DFT results

Crystal, Symmetry, System, Method, Remark, Result, measured
Al₄P₂AsSb, "Pmm2, orthorhombic", under 2 GPa pressure, rSCAN, -, calculated minimum direct band gap 0.970 eV, -
Mg₂Hg₂ZnSe₅, "R3m, rhombohedral", -, GGA-PBEsol, without LO-TO splitting, highest optical phonon frequency at Γ 305 cm-1, -
Zn3Al2, I4/mmm, -, GGA-PBEsol, -, mean atomic volume 15.1 Å^3/atom, -
TiV₂MoSe₆, "R3, rhombohedral", -, r²SCAN, doubtful, lowest optical phonon frequency at Γ (imaginary shown as negative) 66.45 cm-1, -
NiTe, "R-3m, rhombohedral", -, HSE06+D3(BJ), without LO-TO splitting, highest optical phonon frequency at Γ 256 cm-1, -
AlGaN2, R3m, "+1.6% biaxial strain in the (0001) plane, other dimensions held", HSE06, -, calculated energy band gap 3.71 eV, -
CeNI, P4/nmm, -, r²SCAN+D3(BJ), -, directionally averaged hole effective mass (harmonic mean) 0.647 m_e, -
rock-salt ZrN, "Fm-3m, cubic", (110)-plane biaxial strain: +1.6%, LDA, -, calculated energy band gap 0.00 eV, "unstrained ZrN (Fm-3m): band gap = 0 eV (a metal, no gap)"
Hf₂RuN, "Immm, orthorhombic", -, r²SCAN, -, formation enthalpy -0.68 eV per atom, -
ZnN₂F₂, "C2/m, monoclinic", -, vdW-DF2, -, mean atomic volume 14.8 Å^3/atom, -
Fr₂ZnH₄, "I4/mmm, tetragonal", -, GGA-PBEsol, -, formation enthalpy -0.10 eV per atom, -
HgGa4Sb4Te, R3m, +2% uniaxial strain along [11-20], GGA-PBEsol, -, mean atomic volume 29.9 Å^3/atom, -
GaAl₂B₂N₅, "Cm, monoclinic", strained +5.4% in shear between [001] and [010], B3LYP, -, calculated minimum direct band gap 4.960 eV, -
TiRh₂Sn, "I4/mmm, tetragonal", -, GGA-PBEsol, -, θ_D from elastic constants 377.9 K, -
Ti₅MoCo₄, "P4/mmm, tetragonal", (110)-plane biaxial strain: -1.5%, LDA, -, density of states within about 0.2 eV of the Fermi energy 0.987 states/eV per atom, -
CdHgS₂, "I-42d, tetragonal", (100)-plane biaxial strain: +1.5%, r²SCAN, -, strain energy 1.488 meV atom⁻¹; average in-plane stress (tensile positive) 0.612 GPa, -